Computed values

At the DFT-PBEsol level, Ni3(BO3)2 in Pnnm, No. 58 (remark: in its own antiferromagnetic order) shows a net magnetization of 0.00 μB per atom.
According to rev-vdW-DF2, double hexagonal close-packed La has a net magnetization of 0.00 μB per atom.
According to RPBE, KYbW2O8 in C2/c has a net magnetization of 0.08 μB per atom.
According to DFT (r2SCAN), NaV2O4 in C2/c, No. 15 has a net magnetization of 0.43 μB per atom.
At the HSEsol level, CuF in F-43m shows a net magnetization of 0.00 μB per atom.
At the r²SCAN0 level, CsCl-type TiCo shows a net magnetization of 0.48 μB per atom.
As measured, EuS (Fm-3m) has a saturation moment per atom of 3.44 μB (NaCl type, 0 K). According to r²SCAN0, rock-salt EuS has a net magnetization of 3.50 μB per atom.
At the DFT (r2SCAN) level, Eu2ZnGe2OS6 in P-421m, No. 113 shows a net magnetization of 1.17 μB per atom.
Experiment gives Co2TiSi (Fm-3m) a saturation moment per atom of 0.49 μB (L2_1). At the revPBE level, Co2TiSi in Fm-3m, No. 225 shows a net magnetization of 0.50 μB per atom.
At the MS2 level, hexagonal close-packed Y shows a net magnetization of 0.58 μB per atom.
Experimentally, Co (P63/mmc) has a saturation moment per atom of 1.7 μB (bulk). At the DFT (LDA) level, hcp Co in P63/mmc shows a net magnetization of 1.51 μB per atom.
In the lab, Co2TiGa (Fm-3m) shows a saturation moment per atom of 0.205 μB (L2_1). At the r²SCAN0 level, Co2TiGa in Fm-3m (remark: in its own antiferromagnetic order) shows a net magnetization of 0.00 μB per atom.
According to BEEF-vdW, CuAl2-type FeGe2 (remark: in its own antiferromagnetic order) has a net magnetization of 0.00 μB per atom.
According to r²SCAN+rVV10, PbFeO(BO3) in Pnma, No. 62 (remark: in its own antiferromagnetic order) has a net magnetization of 0.00 μB per atom.
In the lab, Fe2CoSi (F-43m) shows a saturation moment per atom of 1.22 μB (polycrystal, 5 K, SQUID magnetometry at 5 T). According to LAK, inverse Heusler Fe2CoSi in F-43m, No. 216 has a net magnetization of 1.57 μB per atom.
At the vdW-DF2 level, ZnCr2O4 in Fd-3m (remark: in its own antiferromagnetic order) shows a net magnetization of 0.00 μB per atom.